First-principles data

[r2SCAN+SOC] CaTe2O5 (space group P2_1/c), n-type carriers: thermopower S with 1e+18 carriers/cm³ at 900 K = -669 μV/K, thermopower S with 1e+19 carriers/cm³ at 900 K = -471 μV/K, thermopower S with 1e+20 carriers/cm³ at 900 K = -277 μV/K, thermopower S with 1e+21 carriers/cm³ at 900 K = -110 μV/K
[r2SCAN+U] MnZrO3 (space group R3c) (remark: without LO-TO splitting): ω_max(Γ) = 735 1/cm
[HSE06 hybrid DFT] LaIrO3 (space group Pnma): high-frequency dielectric constant = 6.29, index of refraction (n) = 2.51, birefringence = 0.067, reflectance R (hν < E_g) = 0.185, α_el = 9.69 Å³ per formula unit
[r2SCAN meta-GGA] BiInO3 (space group R3c): Frohlich constant for electrons = 2.68, electron polaron binding energy E_p = 154 meV, m*_pol (electron) = 2.0 mₑ, hole–LO-phonon Fröhlich coupling α_h = 4.84, binding energy of the hole polaron = 288 meV, effective longitudinal optical phonon frequency = 55 meV
[r2SCAN meta-GGA] andalusite (Al2SiO5): ⟨ε_static⟩ = 6.9, mean polar optical phonon energy = 96 meV, average phonon energy = 66 meV; vs observed: static permittivity = 8.28 (measured on mineral powder)
[r2SCAN+U] PtCrSbO6 (space group P4_2nm), at 300 K: ω at 50% κ_ph accumulation = 92 1/cm, ω at 90% κ_ph accumulation = 166 1/cm
[r2SCAN meta-GGA] Gd3AlO6 (space group Cmc2_1): 1D u_rms(Gd) at 298 K = 0.065 Å, 1D u_rms(Al) at 298 K = 0.065 Å, 1D u_rms(O) at 298 K = 0.078 Å
[r2SCAN meta-GGA] Ag3Ge5P6 (space group I-43m) (remark: signs depend on the cell's orientation): r41 Pockels coefficient = 0.51 pm/V